First-principles data

formula  symmetry  theory  remark  result  expt.
LiAuSe  P4/mmm, no. 123  PBEsol  -  stiffness matrix element C44 0.97 GPa  -
Mn<sub>3</sub>Pt  Pm-3m, no. 221  PBEsol  not the ground state  stiffness matrix element C44 249.1 GPa; maximum local spin moment 0.567 μ_B; VRH Poisson's ratio 0.229; longitudinal wave velocity of the polycrystalline aggregate 6.542 km s⁻¹; polycrystalline transverse sound velocity 3.878 km s⁻¹; θ<sub>D</sub>^el 565.2 K  ordered moment = 3 μB (for Mn, give or take 0.3, at 77 K, by neutron diffraction, on a powder)
Ti<sub>5</sub>C<sub>2</sub>N<sub>3</sub>  I4/mmm, no. 139  MACE-MPA-0 (machine-learned potential)  -  stiffness matrix element C44 169.4 GPa  -
Cu<sub>2</sub>Ba<sub>2</sub>CS  P-6m2, no. 187  PET-MAD-S 1.6 (machine-learned potential)  -  stiffness matrix element C44 28.67 GPa; VRH Poisson's ratio 0.395  -
paraelectric lithium metaniobate  -  SevenNet-l3i5 (machine-learned potential)  -  stiffness matrix element C44 87.48 GPa  -
Cd<sub>2</sub>HgS<sub>2</sub>Se  P3m1, no. 156  PET-OMat-S (machine-learned potential)  -  stiffness matrix element C44 13.62 GPa  -
Mg4ZnO5  I4/m  MACE-MPA-0 (machine-learned potential)  -  stiffness matrix element C44 123.6 GPa; VRH Poisson's ratio 0.229; longitudinal wave velocity of the polycrystalline aggregate 8.366 km s⁻¹; polycrystalline transverse sound velocity 4.963 km s⁻¹; θ<sub>D</sub>^el 766.3 K  -
GeSi<sub>3</sub>C  R3m, no. 160  MACE-MPA-0 (machine-learned potential)  -  stiffness matrix element C44 38.74 GPa  -
Ni7Al2Si2  P-6m2  PET-OMat-S (machine-learned potential)  -  stiffness matrix element C44 51.89 GPa  -
SnTlIn<sub>2</sub>Ti<sub>12</sub>  P-6m2, no. 187  MACE-MPA-0 (machine-learned potential)  -  stiffness matrix element C44 31.41 GPa  -
AlGaInN<sub>3</sub>  P3m1, no. 156  MACE-MPA-0 (machine-learned potential)  -  stiffness matrix element C44 66.79 GPa; VRH Poisson's ratio 0.279; hardness (Vickers, empirical estimate) 12.18 GPa; longitudinal wave velocity of the polycrystalline aggregate 6.897 km s⁻¹; polycrystalline transverse sound velocity 3.817 km s⁻¹; θ<sub>D</sub>^el 543.1 K  -
RuPbO<sub>3</sub>  Pm-3m, no. 221  PBE  -  stiffness matrix element C44 59.28 GPa; maximum local spin moment 0.993 μ_B; VRH Poisson's ratio 0.333; longitudinal wave velocity of the polycrystalline aggregate 5.111 km s⁻¹; polycrystalline transverse sound velocity 2.557 km s⁻¹; θ<sub>D</sub>^el 366.0 K  -